Calculated properties

With PBEsol on HSE06 bands, we obtain for electron carriers in t-HfO2 a conductivity effective mass m*_a (300 K) of 0.86 m_e and a conductivity effective mass m*_σ along c (T = 300 K) of 1.0 m_e. With DFT (r2SCAN), we obtain for Cu3TaTeSe3 [R3m] an E_above_hull of 0.0 meV atom⁻¹, an atomization energy per atom of 4.22 eV per atom, a ρ of 6.45 g cm⁻³ and a formation enthalpy with spin-orbit coupling of -0.528 eV per atom. With r²SCAN with spin–orbit coupling, we obtain for holes in BaBiO2I [Cmcm] a peak relaxation-time-normalized power factor at 300 K of 8.2 ×10¹⁰ W/(m K² s), a peak relaxation-time-normalized power factor at 600 K of 14 ×10¹⁰ W/(m K² s) and a peak relaxation-time-normalized power factor at 900 K of 23 ×10¹⁰ W/(m K² s). Calculations on ZnPtTeO6 [P-31c] (at 300 K) with DFT (r2SCAN) yield a κ_L along a of 12 W m-1 K-1, a κ_L along b of 12 W m-1 K-1 and a κ_lat (c axis) of 5.3 W m-1 K-1. With DFT (r2SCAN), we obtain for Bi2Mg4O9 [P-3c1] an average vibrational frequency of the bismuth atoms of 156 cm⁻¹, an average vibrational frequency of the magnesium atoms of 317 cm⁻¹ and an average vibrational frequency of the oxygen atoms of 431 cm⁻¹. Calculations on BaLa2CoS5 [I4/mcm] with DFT (r2SCAN) (remark: without LO-TO splitting) yield an ω_max(Γ) of 374 cm⁻¹. Calculations on holes in YAuO3 [Pbcm] with HSE06 with spin–orbit coupling yield a peak relaxation-time-normalized power factor at 300 K of 18 ×10¹⁰ W/(m K² s), a peak relaxation-time-normalized power factor at 600 K of 26 ×10¹⁰ W/(m K² s) and a peak relaxation-time-normalized power factor at 900 K of 27 ×10¹⁰ W/(m K² s). Calculations on MgP2O6 [C2/c] (at 300 K) with DFT (r2SCAN) yield a 50% thermal conductivity accumulation frequency at 100 nm grain size of 96 cm⁻¹ and a 90% thermal conductivity accumulation frequency at 100 nm grain size of 334 cm⁻¹. Calculations on Zr6O [P-31m] with DFT (r2SCAN) yield a superconducting critical temperature T_c at μ* = 0.10 of 0.71 K and a superconducting critical temperature T_c at μ* = 0.16 of 0.00 K. With r²SCAN with spin–orbit coupling, we obtain for electrons in 2H-SnS2 [P-3m1] a thermopower at 300 K for a doping level of 1e+18 cm⁻³ of -568 uV/K, a thermopower at 300 K for a doping level of 1e+19 cm⁻³ of -371 uV/K, a thermopower at 300 K for a doping level of 1e+20 cm⁻³ of -185 uV/K and a thermopower at 300 K for a doping level of 1e+21 cm⁻³ of -52 uV/K. Calculations on Bi2CrO6 [Aea2] with DFT (r2SCAN) yield an average vibrational frequency of the bismuth atoms of 90 cm⁻¹, an average vibrational frequency of the chromium atoms of 427 cm⁻¹ and an average vibrational frequency of the oxygen atoms of 386 cm⁻¹. With r²SCAN+rVV10, we obtain for In4SnGeSe8 [R3m] (remark: has imaginary modes; without LO-TO splitting) an ω_max(Γ) of 191 cm⁻¹. With r²SCAN with spin–orbit coupling, we obtain for electrons in Ba3SeS2 [P-3m1] a peak relaxation-time-normalized power factor at 300 K of 11 ×10¹⁰ W/(m K² s), a peak relaxation-time-normalized power factor at 600 K of 29 ×10¹⁰ W/(m K² s) and a peak relaxation-time-normalized power factor at 900 K of 53 ×10¹⁰ W/(m K² s). With r²SCAN and r²SCAN+rVV10, we obtain for SiAsS3 [C2/m] (remark: has imaginary modes) an ion-clamped dielectric constant of 7.22, an index of refraction (n) of 2.69, an optical anisotropy Δn of 0.886, a reflectance R (hν < E_g) of 0.209, an α_e of 18.0 Å³ per formula unit and a highest LO frequency of the IR-active modes of 583 cm⁻¹. Calculations on NiP2O6 [C2/c] (at 600 K) with r²SCAN+U yield a 50% thermal conductivity accumulation frequency at 100 nm grain size of 127 cm⁻¹ and a 90% thermal conductivity accumulation frequency at 100 nm grain size of 722 cm⁻¹. With DFT (r2SCAN), we obtain for K2U3O8(TeO3)2 [P-1] an ion-clamped dielectric constant of 3.79, an ionic contribution to the dielectric constant of 11.7, an index of refraction (n) of 1.95, an optical anisotropy Δn of 0.358, a reflectance R (hν < E_g) of 0.103 and an α_e of 41.2 Å³ per formula unit. With r²SCAN with spin–orbit coupling, we obtain for Sr4Bi2O [I4/mmm] (remark: The undoped crystal's own electrons and holes change the coefficient by 10 μV/K or more up to 10¹⁸ per cm³ at 900 K, and the second set's often at heavier doping and lower temperature too. Those values hang on the gap, and on giving electrons and holes the same relaxation time. r2SCAN usually makes a gap too narrow. HSE06 gives these bands a gap of 0.86 eV) an intrinsic conductivity per unit relaxation time (σ/τ) at T = 600 K of 0.0023 ×10¹⁸ per Ω m s and an intrinsic conductivity per unit relaxation time (σ/τ) at T = 900 K of 0.047 ×10¹⁸ per Ω m s. Experimentally, NdCuOTe (P4/nmm) has a band gap of 2.26 eV (293 K, optical absorption edge). Calculations on NdCuOTe [P4/nmm] with DFT (r2SCAN) (remark: 4f levels left out) yield a calculated smallest direct band-gap energy E_g,dir of 2.05 eV, a calculated band gap including spin-orbit coupling of 1.47 eV and a calculated direct gap E_g,dir with spin-orbit coupling included of 1.86 eV. With DFT (r2SCAN), we obtain for BiNiSe [P213] an rms vibrational amplitude of bismuth along a single axis at T = 298 K of 0.083 Å, an rms vibrational amplitude of nickel along a single axis at T = 298 K of 0.085 Å and an rms vibrational amplitude of selenium along a single axis at T = 298 K of 0.083 Å. Calculations on holes in Be2GeSiAs4 [I-4] with r²SCAN with spin–orbit coupling (remark: The undoped crystal's own electrons and holes change the coefficient by 10 μV/K or more up to 10¹⁸ per cm³ at 900 K, and the second set's often at heavier doping and lower temperature too. Those values hang on the gap, and on giving electrons and holes the same relaxation time. r2SCAN usually makes a gap too narrow. HSE06 gives these bands a gap of 1.15 eV) yield a peak thermoelectric power factor per relaxation time at 300 K for a thermopower magnitude of 100 μV/K or more of 7.5 ×10¹⁰ W/(m K² s) and a peak thermoelectric power factor per relaxation time at 600 K for a thermopower magnitude of 100 μV/K or more of 30 ×10¹⁰ W/(m K² s). Calculations on CoGeS [P21/c] with DFT (r2SCAN) yield an E_above_hull of 22 meV atom⁻¹, an atomization energy per atom of 4.21 eV per atom and a ρ of 6.34 g cm⁻³. With r²SCAN+U and HSE06, we obtain for NaLaCoWO6 [P21] a highest LO frequency of the IR-active modes of 896 cm⁻¹. Calculations on LiLuW2O8 [P2/c] with DFT (r2SCAN) yield an average vibrational frequency of the lithium atoms of 294 cm⁻¹, an average vibrational frequency of the lutetium atoms of 123 cm⁻¹, an average vibrational frequency of the tungsten atoms of 197 cm⁻¹ and an average vibrational frequency of the oxygen atoms of 474 cm⁻¹. Calculations on BiSc3S6 [P21/m] with DFT (r2SCAN) yield a minimum Sc–S interatomic distance of 2.52 Å and a minimum Bi–S interatomic distance of 2.76 Å.